DFT results

Crystal & Space group & System & Functional & V/N [Å3/atom] & experiment \\
\hline
L12 AuCu3 & Pm-3m & +1% uniaxial strain along [001] & AM05 & 12.8 & unstrained AuCu3 (Pm-3m): volume = 13.08 Å³/atom (diffraction) \\
willemite-II Si$_3$N$_4$ & - & pressure: 15 GPa & rSCAN & 9.0 & Si3N4 (P63/m) at ambient pressure: volume = 10.39 Å³/atom (200 K, diffraction) \\